Calculations on CdInAlTe4 (space group I-4, tetragonal) with DFT-HSE06 yield a calculated energy gap of 1.97 eV. With DFT-PBE, we obtain for SmAu2In (space group Fm-3m) a volume of 22.2 Å3/atom. Experimentally, it has a volume of 21.19 Å³/atom (diffraction). With DFT-PBE, we obtain for BaHo2NiO5 (space group Immm, orthorhombic) (remark: 4f moments left out) a net magnetic moment μ of 0.00 Bohr magnetons per atom. Calculations on Ba5(Se3)(HF2)2F6 (space group P1, triclinic) (start: HSE06) with derived from G0W0 from HSE06 yield a one-shot GW bandgap correction ΔEg on top of HSE06 of 1.20 eV. With DFT-PBE, we obtain for ScSnS2Cl (space group Pnma, orthorhombic) a formation enthalpy of -1.40 eV atom⁻¹. With DFT-r2SCAN, we obtain for Cr3O8 (space group P-3, trigonal) a maximum magnetic moment on an individual atom of 1.57 Bohr magnetons, a net magnetization of 0.00 T and an energy gain of the FM state over the most stable alternative spin configuration of -3 meV per magnetic atom. With DFT-PBE, we obtain for KFeF4 (space group Pm, monoclinic) a net magnetic moment μ of 0.28 Bohr magnetons per atom. Calculations on the (001) face of Ta6Nb4W2Au3 (space group Cmmm, orthorhombic) with DFT-r2SCAN yield an E_surf of 2.55 J m⁻². Calculations on LaRh3Ga2 (space group P6/mmm, hexagonal) (element: La) with PBEsol, harmonic yield a PBEsol frequency of the lowest zone-center optical mode (imaginary given as negative) of 22 1/cm, a highest Γ-point phonon frequency without LO-TO splitting (PBEsol) of 291 1/cm, a PBEsol frequency of the softest cell-doubling mode (negative values denote imaginary modes) of -25 1/cm, a largest imaginary phonon frequency from PBEsol (shown as negative, 0 if none) of -25 1/cm and a maximum lattice vibrational frequency at the PBEsol level of 320 1/cm. With r2SCAN+D4, we obtain for POBr3 (space group Pnma, orthorhombic) a calculated energy gap of 3.73 eV. With DFT-PBE, we obtain for LiCaPb (space group P-6m2, hexagonal) a calculated energy gap of 0.00 eV. With r2SCAN+U, we obtain for RbFeTe2O8 (space group C2/m, monoclinic) a calculated energy gap of 1.72 eV. With DFT-r2SCAN, we obtain for Cs2AgMoCl6 (space group Fm-3m, cubic) a volumetric mass density of 4.04 g/cm³, a signed distance to the hull of all other phases (positive above) of -11 meV per atom and an energy of cohesion of 3.37 eV atom⁻¹. With r2SCAN+rVV10, we obtain for wurtzite LiBr a volumetric mass density of 2.94 g/cm³ and an energy of cohesion of 3.27 eV atom⁻¹. As measured, LiBr (phase not stated) has a density of 3.464 g/cm³ (298 K, cubic). As measured, LiBr (rock salt, Fm-3m) has a cohesive energy of 3.1 eV per atom. With DFT-r2SCAN, we obtain for LiBaP7 (space group R3m) a formation enthalpy of -0.44 eV atom⁻¹. Calculations on Ca2Bi2TeCl5 (space group P-3m1) with r2SCAN+rVV10 yield a volume of 30.1 Å3/atom.